Task: estimate the LDA result for Y2Hf2O5Se2 [I4/mmm, tetragonal] (P = 4 GPa).
Answer: calculated energy gap 1.89 eV

Q: What does PBEsol give for Ti2WSi2Ge4 [C2, monoclinic] (+1.6% strain applied along the [010] axis)?
A: The volume per atom is 14.8 A^3/atom.

Q: What does MACE-MPA-0+D3(BJ) (machine-learned potential) give for GeF2 [Pnma, orthorhombic]?
A: The volume per atom is 17.4 A^3/atom.
When GeF2 (P212121) is measured, the volume is 16.73 Å³/atom (diffraction).

Q: What does PBEsol give for Pb4SSe2Te [C2/m, monoclinic]?
A: The calculated energy gap is 0.31 eV.

Task: estimate the LDA result for AlN (remark: without LO-TO splitting).
Answer: highest Γ-point phonon frequency 731 cm-1
Experiment gives AlN (F-43m) a highest zone-centre phonon of 646 cm⁻¹ (film, infrared spectroscopic ellipsometry).

Task: estimate the PBE+D3(BJ) result for TaSn2S3Se3 [P3m1, trigonal] (P = 0.5 GPa).
Answer: lattice constant a 3.619 Å, lattice parameter c 17.61 Å, ρ 6.247 g/cm^3, mean distance to the closest neighbouring atom 2.599 Å, minimum first-shell coordination distance d_min of Ta 2.624 Å and longest center-to-vertex distance in the Ta coordination polyhedron 2.626 Å

Task: estimate the r2SCAN+rVV10 result for Mo2ReS6 [P3m1, trigonal] (P = 2 GPa).
Answer: calculated energy gap 0.00 eV

Task: estimate the PBE result for Y2ScNbO7 [Cm] (-2.4% biaxial strain in the (010) plane).
Answer: E_strain 9.713 meV atom⁻¹ and average in-plane normal stress (+ tensile, − compressive) -3.926 GPa

Task: estimate the PBE result for TaNiSi [F-43m, cubic].
Answer: volume per atom 15.2 A^3/atom

Task: estimate the LDA result for a sheet of BN (+3% biaxial strain in its plane).
Answer: conduction band minimum below the vacuum level 1.88 eV

Task: estimate the r2SCAN result for Mn2SSe [P-6m2, hexagonal] (P = 15 GPa).
Answer: net magnetic moment μ 0.00 Bohr magnetons per atom

Q: What does PBE+D3(BJ) give for Au2BrCl [I4_1md, tetragonal]?
A: The E_f is -0.18 eV per atom.